Computed values

Calculations on ordered MgSn0.5Si0.5N2 (I-4, no. 82) (-3% biaxial strain in the (001) plane) with DFT-PBEsol yield a volume per atom of 11.9 Å³ per atom.

With DFT (r2SCAN), we obtain for AgNi2IO6 (R3) (-2% biaxial strain in the (0001) plane) (remark: not the ground state) a volume per atom of 11.3 Å³ per atom.

Calculations on La2Rh4FeAs3 (P-4m2, no. 115) with AM05 yield a net magnetization of 0.30 μB/atom.

With DFT (r2SCAN), we obtain for CsErO2 (R-3m) (on the lattice of CsScO2) a largest on-site spin moment of 2.864 μB.

Calculations on Co2AlSi (Fm-3m, no. 225) (spins alternating (001) planes) with WC yield a D(E) averaged from about 0.4 eV below to about 0.4 eV above EF of 0.608 states/eV per atom and a largest on-site spin moment of 0.000 μB.

With MACE-MPA-0 (machine-learned potential), we obtain for PbLa2Nb2O9 (I4/mmm, no. 139) a C11 of 284.1 GPa, a C12 of 63.59 GPa, a C13 of 74.02 GPa, a C33 of 125.3 GPa and a C44 of -157.3 GPa.

With hybrid DFT (HSE06), we obtain for FeCo10Ni (Pmm2, no. 25) (at 5 GPa) (remark: doubtful: the cell isn't fully relaxed) a volume per atom of 11.3 Å³ per atom.

Calculations on TaMo3S7Se (P3m1) with SOGGA (remark: doubtful: it includes the strain energy of another functional's geometry) yield a formation energy per atom of -0.97 eV/atom.

Calculations on Ag2CdSiSe2Te2 (Pc, no. 7) with PET-OMat-S (machine-learned potential) yield a polycrystalline transverse sound velocity of 1.643 km/s and a Debye temperature derived from elastic moduli of 178.1 K.

Measurements on unstrained Ir (fcc, Fm-3m) find a band gap of 0 eV (a metal, no gap). Calculations on iridium (Ir) (+1.5% shear strain between [110] and [001]) with r²SCAN-L yield a computed bandgap of 0.00 eV.

Calculations on Ti4FeZn (P4/mmm, no. 123) with DFT-PBEsol yield a lowest zone-centre optic mode frequency (negative when imaginary) of 112.8 cm^-1.

Experimentally, SiSe2 (Ibam) has a volume of 28.28 Å³/atom (diffraction). Calculations on silicon diselenide (SiSe2) (P-3m1, no. 164) with DFT (LDA) yield a volume per atom of 20.7 Å³ per atom.

Calculations on Li3AuI4 (Amm2, no. 38) with PBEsol+U yield an electron band mass of 0.23 mₑ.

With DFT (r2SCAN), we obtain for Sr2MgSe3 (Immm, no. 71) a formation energy per atom of -1.99 eV/atom.

Calculations on RuSn2 (P4/mmm, no. 123) with WC (remark: doubtful: it includes the strain energy of another functional's geometry) yield a formation energy per atom of -0.10 eV/atom.

When C6H4S4 (P-1) is measured, the volume is 14.46 Å³/atom (100 K, diffraction). With rVV10, we obtain for C6H4S4 (P-1) a volume per atom of 14.1 Å³ per atom.

With HISS, we obtain for Mn4Pd8MgInBi2 (C2/m, no. 12) a computed bandgap of 0.00 eV.

With hybrid DFT (HSE06), we obtain for NiCo6Ge (P-6m2) (+1.5% biaxial strain in the (0001) plane, other dimensions held) a computed bandgap of 0.00 eV.

With MACE-MPA-0+D3(BJ) (machine-learned potential), we obtain for ordered HgBe2S1.5Se1.5 (P3m1, no. 156) a lowest zone-centre optic mode frequency (negative when imaginary) of 26.59 cm^-1.

With DFT (LDA), we obtain for NpAu2Ge2 (I4/mmm, no. 139) (remark: not the ground state) a D(E) averaged from about 0.2 eV below to about 0.2 eV above EF of 2.330 states/eV per atom, a spin polarization near the Fermi level of 88.45 % and a largest on-site spin moment of 3.696 μB.

Calculations on LiGa2PSe2 (I-4m2, no. 119) with DFT (LDA) yield an electron band mass of 0.14 mₑ.

With DFT (r2SCAN), we obtain for HgZn3S4 (Amm2) (Imm2 order) a volume per atom of 21.1 Å³ per atom.

Calculations on CoIr2Ni3Si6 (P4mm) with DFT (r2SCAN) yield a D_calc of 8.929 g/cm^3, a nearest-neighbor distance averaged over all atoms of 2.331 Å, an a-axis length of 3.169 Å and a unit-cell parameter c of 14.59 Å.

With GW (G0W0@HSE06), we obtain for K3ClBr2 (P-3m1) a computed bandgap of 7.63 eV.

Calculations on YRu2NiGa4 (R-3m, no. 166) with SevenNet-l3i5 (machine-learned potential) yield a G_Hill of 36.25 GPa, a Hill Young's modulus EH of 98.62 GPa, a C11 of 205.8 GPa, a C12 of 125.8 GPa, a C13 of 88.49 GPa and a C33 of 117.2 GPa.

Calculations on ordered In0.5Ga1.5O3 (Cm, no. 8) with TPSS yield a volume per atom of 11.9 Å³ per atom.

With optB88-vdW, we obtain for TiSi3NbC5 (P3m1, no. 156) (+0.5% uniaxial strain along [0001]) a D(E) averaged from about 0.2 eV below to about 0.2 eV above EF of 0.311 states/eV per atom.

When Dy2O2Se (P-3m1) is measured, the ordered moment is 9 μB (for Dy, 1.5 K). With HSEsol, we obtain for Dy2O2Se (P-3m1) a D(E) averaged from about 0.2 eV below to about 0.2 eV above EF of 1.096 states/eV per atom, a spin polarization near the Fermi level of -100 % and a largest on-site spin moment of 4.901 μB.

With SevenNet-0 (machine-learned potential), we obtain for Lu3ScO6 (R-3) a C44 of 66.19 GPa, a Poisson's ratio (Hill) of 0.308, a polycrystalline longitudinal elastic wave velocity vl of 5.473 km/s, a polycrystalline transverse sound velocity of 2.882 km/s and a Debye temperature derived from elastic moduli of 403.0 K.

Calculations on MnPd2Li (Fm-3m, no. 225) with TM yield a net magnetization of 1.12 μB/atom.

With HISS, we obtain for CuFe2IO6 (R3) (remark: not the ground state) a net magnetization of 1.00 μB/atom.

Calculations on CeCo2Ga2 (I4/mmm, no. 139) with DFT (r2SCAN) yield a net magnetization of 0.14 μB/atom.